| crystal | symmetry | system | functional | net magnetic moment [μB per atom] | expt. |
|---|---|---|---|---|---|
| CrNbS4 | Cmmm, no. 65 | - | PBE | 0.4 | - |
| MnCu3Ni2O6 | P-3m1, no. 164 | - | r2SCAN | 0.5 | - |
| LiCrMn3O8 | P-1, no. 2 | - | PBE+U | 0.0 | - |
| hexagonal close-packed Tm | - | (0001)-plane biaxial strain: +1.5% | LDA | 1.1 | unstrained Tm (P63/mmc): saturation moment per atom = 7.14 μB (low-temperature saturation magnetization) |
| CrTaC2 | P4/mmm, no. 123 | - | LDA | 0.3 | - |
| HfVS4 | - | atomically thin sheet, -1.6% in-plane uniaxial strain perpendicular to the shortest lattice vector | PBE | 0.2 | - |
| FeCrSi2 | P2_1, no. 4 | +3% uniaxial deformation along [100], cell otherwise fixed | PBEsol | 0.3 | - |
| CoCu3 | Cmmm, no. 65 | - | PBE | 0.3 | - |
| Eu7F12ClBr | P-6 | - | PBE+U | 2.3 | - |
| Mn3CuAs2 | P4mm, no. 99 | +2.4% uniaxial deformation along [110] | LDA | 1.2 | - |
| half-Heusler DyPtBi | - | - | PBEsol | 1.6 | - |
| Ru3Co | Imm2, no. 44 | +3% uniaxial deformation along [010] | LDA | 0.0 | - |